Simulation summary

Within PET-MAD-S 1.6 (machine-learned potential), the neutral N vacancy (site 1 of 3) in HfTi$_{7}$N$_{4}$ (Amm2) (24 atoms per supercell, pure elements as reference) is found to have an E$_{f}$ of 4.82 eV.
Within PBE, BaHg (Pm-3m) is found to have a D(E) averaged from about 0.4 eV below to about 0.4 eV above E$_{F}$ of 0.797 states/eV per atom.
Co$_{2}$Al$_{5}$(100) surface (C2/m) (slab thickness = 8.4 Å) was studied in PBE, where its surface energy σ equals 1.56 J m⁻².
In4AlGa3P8 (P3m1) was studied in RPBE, where its reciprocal of the direction-averaged inverse hole effective mass equals 0.275 m_e.
The (100) surface of Y2Sc3N5 (C2/m) (4.8 Å film) was studied in LDA, where its theoretical bandgap equals 0.00 eV.
Within optB88-vdW, HfTiIr2Si4 (Pm) (under +2% of biaxial strain in the (001) plane (on the ordered crystal's own axes)) is found to have a D(E) averaged from about 0.4 eV below to about 0.4 eV above E$_{F}$ of 0.524 states/eV per atom.
Within r2SCAN+D3(BJ), a 2D sheet of 3R-gallium selenide (1-layer) is found to have an ionization potential (IP) of 6.08 eV. Experiment gives GaSe (P-6m2) an ionisation energy of 5.4 eV (ultraviolet photoemission in ultrahigh vacuum).
Tl$_{6}$TaNbSe$_{8}$ (P$\bar{4}$3m) was studied in PET-MAD-S 1.6 (machine-learned potential), where its formation energy equals -0.73 eV per atom.
V2WGe6 (C222) was studied in PBE, where its a-axis lattice constant equals 4.852 Å, its cell parameter along the b axis equals 8.397 Å, its cell parameter along the c axis equals 6.649 Å, its crystal density equals 8.845 g/cm3, its mean distance to the closest neighbouring atom equals 2.606 Å and its closest atom–atom distance equals 2.593 Å.
Within PBE, N substituting for O (site 6 of 6) in Hf3ZrO8 (Pmm2) (1 in 16) is found to have an a-axis lattice constant of 3.596 Å, a cell parameter along the b axis of 7.297 Å, a cell parameter along the c axis of 5.208 Å, an average of the 2 shortest interatomic distances from the doping site of 2.084 Å and a volume change per atom of 0.725 %.
A 2D sheet of NiTiCl$_{6}$ (R3) (1-layer) was studied in PBE, where its magnetic moment equals 0.25 Bohr magnetons per atom.
The neutral O vacancy (site 3 of 3) in BaSr$_{4}$O$_{5}$ (Immm) (30-site supercell) was studied in LDA (remark: doubtful), where its total spin moment per cell equals 0.180 μB and its maximum site-projected spin moment equals 0.003 μB.
Within PBEsol, the neutral Pt vacancy in platinum dibismuthide (PtBi$_{2}$) (I4/mmm) (27-site supercell) is found to have a D(E) averaged from about 0.4 eV below to about 0.4 eV above E$_{F}$ of 0.413 states/eV per atom.
Within LDA, Ge substituting for Al in AlBNP (P3m1) (1 in 9) (remark: doubtful: it includes the strain energy of another functional's geometry) is found to have a ΔE$_{sub}$ of 1.75 eV.
Within PBEsol, the (110) surface of Co (Fm-3m) (4.9 Å film) is found to have a mean distance to the closest neighbouring atom of 2.363 Å, a film thickness (nucleus to nucleus) of 3.414 Å and a closest atom–atom distance of 2.363 Å.
Within r2SCAN, the (100) surface plane of dimanganese antimonide (Mn$_{2}$Sb) (P4/nmm) (slab thickness = 9.7 Å) (remark: not the ground state; doubtful: the cells may differ in a second way, such as a distortion that only some of them made, so their differences needn't come from the stated change) is found to have a work function of 4.11 eV.
F incorporated on the O sublattice (site 1 of 3) in Sn$_{3}$GeO$_{8}$ (Immm) (1 in every 16 substituted) was studied in r2SCAN, where its a-axis lattice constant equals 6.344 Å, its cell parameter along the b axis equals 6.622 Å, its cell parameter along the c axis equals 6.739 Å, its average of the 3 shortest interatomic distances from the doping site equals 2.203 Å and its volume change per atom equals 3.132 %.
Within PET-OMAD-S (machine-learned potential), SnSeTe(11$\bar{2}$0) surface (P3m1) (slab thickness = 4.1 Å) is found to have a surface energy σ of 0.38 J m⁻².
Within PBE, Ta substituting for Nb in A15 Nb3Pt (Pm-3n) (1 in 24) (remark: doubtful: it includes the strain energy of another functional's geometry) is found to have a ΔE$_{sub}$ of -0.07 eV.
Within PET-OMat-S (machine-learned potential), W$_{3}$Mo$_{2}$ (I4/mmm) is found to have an average volume per atom of 16.0 Å^3/atom.
The (010) surface of Ag2CuSn (Pm) (11.5 Å film) was studied in PBEsol, where its D(E) averaged from about 0.2 eV below to about 0.2 eV above E$_{F}$ equals 0.334 states/eV per atom.
Within PBE, the (10-10) surface of wurtzite CdTe (P63mc) (4.0 Å film) is found to have a mean distance to the closest neighbouring atom of 2.798 Å, a film thickness (nucleus to nucleus) of 2.092 Å and a closest atom–atom distance of 2.798 Å.
Within PBE, Pb incorporated on the Al sublattice in aluminum phosphide (AlP) (I$\bar{4}$m2) (25% Pb doping, -0.8% biaxial strain in the (001) plane) is found to have an a-axis lattice constant of 3.866 Å, a cell parameter along the c axis of 5.947 Å, an average of the 4 shortest interatomic distances from the doping site of 2.707 Å and a volume change per atom of 7.257 %.
Within SevenNet-0 (machine-learned potential), SrNi$_{2}$As$_{2}$(101) surface (I4/mmm) (slab thickness = 7.7 Å) is found to have a surface energy σ of 0.61 J m⁻².